Calculated properties

formula & space group & case & expt. & functional & remark & result \\
\hline
Ga2Pt4Cr & Ibam, no. 72 & - & - & r2SCAN & - & energy relative to competing phases 107 meV atom⁻¹; total density of states (TDOS) at EF 0.31 per eV per atom \\
K2PbSnCl6 & P21/c & (101) surface & - & r²SCAN+rVV10 & perhaps lowered by a distortion & surface energy σ 0.25 J/m² \\
CaHgSn2(SO4)6 & R3 & - & - & r²SCANh & - & calculated band gap 4.37 eV \\
Ga7Zn18Mg8Li7O40 & P1, no. 1 & - & - & r2SCAN & - & formation energy -2.08 eV/atom \\
Zr4MgO9 & C2/m, no. 12 & - & - & r2SCAN & - & formation energy -3.57 eV/atom \\
AcLaO3(11-20) surface & P3m1, no. 156 & - & - & r²SCAN+rVV10 & - & surface energy σ 1.26 J/m² \\
B2 RhHf & - & - & volume 16.80 Å³/atom (diffraction) & r2SCAN & - & atomic volume 17.2 Å^3/atom \\
ordered CuI0.5Br0.5 & I-42d, no. 122 & H(i) & - & r²SCAN+rVV10, against HSE06's band edges & - & donor CTL below the CB minimum 2.22 eV; defect acceptor level above the valence band edge 1.21 eV; deepest defect level measured from the nearest band edge 1.21 eV; ΔE_form(H_i, q = +1) at the VBM 1.02 eV \\
ordered K0.5Li0.5Ba0.5Sr0.5H3 & F-43m, no. 216 & - & - & HSE06 & - & calculated min. direct gap 3.55 eV \\
ZrCuSiAs-type ZnLaAsO & P4/nmm, no. 129 & - & - & HSE06 & - & total magnetic moment per atom 0.00 Bohr magnetons per atom \\
Zn4Ni12N3 & Im-3m, no. 229 & - & - & r2SCAN & the magnetic order is undecided & maximum local moment m_max 0.19 Bohr magnetons; volume magnetization μ0M 0.08 T; absolute spin polarisation at the Fermi level 41 %; min(E_non-FM) − EFM 3 meV per magnetic atom \\
Al3RuCo2(10-12) surface & P-3m1, no. 164 & treated as non-magnetic & - & r2SCAN & - & surface energy σ 2.56 J/m² \\
Zr3Sc2Te6 & P-3m1, no. 164 & - & - & r²SCAN+rVV10 & - & density 6.50 g cm⁻³; energy relative to competing phases 53 meV atom⁻¹; cohesive energy 4.95 eV/atom; total density of states (TDOS) at EF 0.55 per eV per atom \\
YLiTe2(0001) surface & R-3m, no. 166 & alt. termination & - & r2SCAN & may be polar & surface energy σ 0.71 J/m² \\
orthorhombic gadolinium nickelate & - & - & - & r2SCAN & - & elastic shear modulus 84 GPa; Young's modulus 220 GPa \\
BiInO2F2 & P21/c & - & - & HSE06 & - & total magnetic moment per atom 0.00 Bohr magnetons per atom \\
CuAcSb2(100) surface & P4/nmm, no. 129 & - & - & r²SCAN+rVV10 & - & WF 3.66 eV \\
La2YAlBr3 & P4/mmm & - & - & vdW-DF2 & - & atomic volume 34.4 Å^3/atom \\
Ta4CN3 & P63/mmc, no. 194 & species: O2 & - & r2SCAN & - & negative of the reaction energy for O2 uptake 7.64 eV per molecule; first-step O2 uptake by mass 6.2 % \\
(N2O)(PF5)7 & P3m1 & - & - & r²SCAN+rVV10 & - & B0 13 GPa \\
CuLa15O24(10-1) surface & C2, no. 5 & - & - & r2SCAN & - & surface energy σ 1.26 J/m² \\
Hf2C & Fd-3m, no. 227 & - & - & r2SCAN & - & atomic volume 16.4 Å^3/atom \\
Mn2Ho5O12 & C2/m, no. 12 & - & - & r²SCAN+U & 4f moments left out & maximum local moment m_max 2.55 Bohr magnetons; volume magnetization μ0M 0.25 T; absolute spin polarisation at the Fermi level 98 %; min(E_non-FM) − EFM 10 meV per magnetic atom \\
TcBiO5 & P-1, no. 2 & - & - & rev-vdW-DF2 & - & atomic volume 18.1 Å^3/atom \\